How well do first-principles methods describe Mg2SiO4 (Pnma)?

Volume: calculated: r2SCAN meta-GGA 9.17 Å³/atom | measured: 10.34 Å³/atom (diffraction); 10.34 Å³/atom (diffraction); 10.36 Å³/atom (295 K, diffraction)
Band gap: calculated: r2SCAN meta-GGA 5.01 eV; HSE06 hybrid DFT 6.01 eV | measured: 8.7 eV (forsterite, 300 K, normal-incidence specular reflectance); 7.5 eV (optical gap, forsterite, single crystal, onset of absorption, possibly excitonic, band gap may be higher, optical transmission); 8.8 eV (forsterite, olivine, approximate); 8.4 eV (forsterite, single crystal)
Density: calculated: r2SCAN meta-GGA 3.64 g/cm³ | measured: 3.21 g/cm³ (orthorhombic, 298 K); 3.2 g/cm³ (theoretical density)
Formation energy: calculated: r2SCAN meta-GGA -2.799 eV/atom | measured: -2174.4 kJ/mol, or -3.2194 eV/atom (formation enthalpy, forsterite, 298 K, assessed for consistency with phase equilibria); -508.2 kcal/mol, or -3.148 eV/atom (formation enthalpy, olivine, 298 K)